Volume: calculated and measured

TlNi2Se2 (I4/mmm). Experiment gives 20.28 Å³/atom (diffraction) and 20.04 Å³/atom (diffraction). Calculations give 20.6 Å³/atom with GGA-PBE, 19.15 Å³/atom with WC, 20.22 Å³/atom with r²SCAN, 19.01 Å³/atom with PET-OMAD-S (machine-learned potential), 19.68 Å³/atom with r2SCAN+rVV10, 20.21 Å³/atom with SevenNet-l3i5 (machine-learned potential), 19.08 Å³/atom with GGA-PBEsol and 18.63 Å³/atom with DFT-LDA.

C18H16O4S2 (P-1). In the lab it is 10.18 Å³/atom (293 K, diffraction). Calculations give 9.29 Å³/atom with r2SCAN+rVV10.

NaSCN·2H2O (C2/c). In the lab it is 12.47 Å³/atom (diffraction). Calculations give 11.9 Å³/atom with r2SCAN+rVV10.

C10H8N6 (P21). Experiment gives 10.59 Å³/atom (172 K, diffraction) and 9.85 Å³/atom (296 K, diffraction). Calculations give 10.51 Å³/atom with HSE06+D3, 9.3 Å³/atom with r2SCAN+rVV10, 9.593 Å³/atom with DFT-LDA, 10.06 Å³/atom with rVV10 and 10.22 Å³/atom with r2SCAN+D3(BJ).

Ba2GaHP4O14 (P-1). Experiment gives 12.57 Å³/atom (295 K, diffraction). Calculations give 12.39 Å³/atom with r2SCAN+rVV10 and 12.64 Å³/atom with r²SCAN.

antiperovskite K3AuO. Measurements give 28.78 Å³/atom (diffraction). Calculations give 25.97 Å³/atom with DFT-LDA, 30.22 Å³/atom with SevenNet-0 (machine-learned potential), 30.06 Å³/atom with GGA-PBE, 27.75 Å³/atom with r2SCAN+rVV10, 28.2 Å³/atom with GGA-PBEsol, 28.59 Å³/atom with r²SCAN, 30.09 Å³/atom with PET-OMat-S (machine-learned potential) and 26.86 Å³/atom with BLYP+D3(BJ).

elpasolite Rb2NaYF6. In the lab it is 17.59 Å³/atom (diffraction). Calculations give 19.37 Å³/atom with revPBE, 18.2 Å³/atom with GGA-PBE, 17.01 Å³/atom with r2SCAN0, 17.83 Å³/atom with vdW-DF-cx, 16.96 Å³/atom with PET-MAD-S 1.6+D3(BJ) (machine-learned potential), 17.71 Å³/atom with HSE, 17.21 Å³/atom with r²SCAN and 16.83 Å³/atom with r2SCAN+rVV10.

Ba2CdTe3 (Pnma). Experiment gives 37.20 Å³/atom (293 K, diffraction). Calculations give 38.84 Å³/atom with MACE-MPA-0 (machine-learned potential), 38.3 Å³/atom with r²SCAN, 36.23 Å³/atom with GGA-PBEsol, 38.18 Å³/atom with r2SCANh and 37.38 Å³/atom with r2SCAN+rVV10.